Computed values

compound	space group	case	experimental value	method	remark	result
ThB2O5	Pmn21	-	ThB2O5 (C2/c): volume = 12.59 Å³/atom (diffraction)	HSE	-	atomic volume 8.9 Å³ per atom
trigonal Ba<sub>2</sub>MnPd<sub>2</sub>	#164	-	-	r2SCAN+rVV10	-	atomic volume 32.5 Å³ per atom
Ga3AsS3	Cc	-	-	HSE	-	theoretical bandgap energy 2.65 eV
orthorhombic InBrCl<sub>2</sub>	#70	(111) slab	-	band alignment in G0W0 (on r2SCAN's bands)	-	ionization energy (G0W0) 9.73 eV; G0W0 electron affinity 4.51 eV
monoclinic YAsP<sub>4</sub>	#11	H interstitial (H<sub>i</sub>)	-	a hydrogen-like model (on r2SCAN's band mass)	a hydrogen-like estimate	donor ionization energy ΔE<sub>D</sub> from the conduction band edge 0.04 eV; deepest defect level measured from the nearest band edge 0.04 eV
orthorhombic BeCoAlO<sub>4</sub>	#62	(111) slab, NSP calculation	-	r²SCAN	-	surface energy per unit area 2.16 J m-2
monoclinic CsAlGeO<sub>4</sub>	#4	-	-	r²SCAN	-	heat of formation -2.47 eV/atom
BaLaPd4GeSi3	P4/mmm	(001) surface, another cut	-	r²SCAN	-	surface energy per unit area 0.87 J m-2
pyrochlore Y2Ti2O7	Fd-3m	ion: O, by: vacancy, directions: 3	-	r2SCAN (on a learned potential's structures, which DFT didn't relax again where its forces were small, with any size correction from that potential's own relaxations)	-	3D O vacancy migration barrier 0.45 eV
orthorhombic CsY<sub>18</sub>Au<sub>38</sub>	#42	-	-	r²SCAN	-	heat of formation -0.85 eV/atom
orthorhombic Ca<sub>4</sub>SiTe<sub>2</sub>	#62	neutral Te vacancy (VTe)	-	r²SCAN	-	total magnetic moment change ΔM upon vacancy formation 0.00 μB
BaZnBe2O4	P-62c	-	-	HSE	-	theoretical minimum direct band gap 4.36 eV; theoretical band-gap energy (incl. SOC) 4.35 eV
orthorhombic YbPtGaAl	#62	(001) slab	-	RPBE	-	RPBE adsorption energy of H -0.42 eV
monoclinic LaBiMg<sub>6</sub>O<sub>9</sub>	#11	-	-	r²SCAN	-	theoretical minimum direct band gap 1.98 eV
Li3AcN2	Ia-3	-	-	HSE	-	theoretical bandgap energy 1.85 eV
monoclinic Pm<sub>2</sub>SeO<sub>6</sub>	#14	-	-	r²SCAN	-	ρ 6.60 g/cc; signed distance to the hull of all other phases (positive above) 49 meV atom⁻¹
orthorhombic Ca<sub>2</sub>FeGaO<sub>5</sub>	#62	-	-	HSE	-	max. atomic moment 3.94 μB; magnetisation μ<sub>0M</sub> 0.00 T; min(E<sub>non</sub>-FM) − E<sub>FM</sub> -182 meV per magnetic atom
triclinic Li<sub>6</sub>Be<sub>2</sub>O<sub>5</sub>	#2	-	-	r²SCAN	-	net magnetization 0.00 μ_B/atom
monoclinic Nd<sub>6</sub>IrTe<sub>5</sub>	#12	-	-	r2SCAN+rVV10	-	rigidity modulus 32 GPa; Young modulus 81 GPa
triclinic Zr<sub>4</sub>Ta<sub>4</sub>N<sub>11</sub>	#2	-	-	r²SCAN	-	atomic volume 13.9 Å³ per atom
Y3NbN4	Cmmm	-	-	r²SCAN	-	heat of formation -1.73 eV/atom
monoclinic tantalum oxytribromide	#12	(201) slab	-	r2SCAN+rVV10	-	surface energy per unit area 0.15 J m-2
trigonal ReTc<sub>3</sub>O	#164	(0001) slab	-	r²SCAN	-	surface energy per unit area 0.04 J m-2
hexagonal TlTi<sub>2</sub>CO<sub>2</sub>	#194	-	-	r²SCAN	-	net magnetization 0.00 μ_B/atom
orthorhombic NaLi<sub>2</sub>Ti<sub>8</sub>Ga<sub>7</sub>Al<sub>2</sub>	#63	-	-	r2SCAN+rVV10	-	ρ 4.78 g/cc; signed distance to the hull of all other phases (positive above) 19 meV atom⁻¹; cohesive energy 4.07 eV/atom; D(E<sub>F</sub>) 0.58 per eV per atom
triclinic NaMo<sub>2</sub>O<sub>5</sub>	#2	-	-	r²SCAN	-	bulk modulus B<sub>0</sub> 118 GPa
Ti8ON3	C2/m	(11-1) surface	-	the study of adsorption in BEEF-vdW (on RPBE's structures)	-	standard deviation of the hydrogen adsorption energy over the BEEF-vdW ensemble 0.11 eV
orthorhombic rubidium pertechnetate	#60	-	-	r2SCAN+rVV10	-	ρ 3.62 g/cc; signed distance to the hull of all other phases (positive above) 21 meV atom⁻¹; cohesive energy 4.99 eV/atom
cubic Cs<sub>2</sub>InGaF<sub>6</sub>	#225	-	-	r2SCAN+rVV10	-	heat of formation -2.84 eV/atom
triclinic CsBa<sub>3</sub>Mg<sub>7</sub>Al<sub>9</sub>N<sub>16</sub>	#1	-	-	r²SCAN	-	ρ 4.23 g/cc; signed distance to the hull of all other phases (positive above) 38 meV atom⁻¹; cohesive energy 4.74 eV/atom
tetragonal Mn<sub>5</sub>Pt<sub>6</sub>Sb<sub>5</sub>	#82	-	-	r²SCAN	-	heat of formation -0.52 eV/atom
delafossite LaCuO<sub>2</sub>	-	-	-	the study of doping limits (r2SCAN, against HSE06's band edges)	-	p-type doping limit relative to the valence band maximum 0.47 eV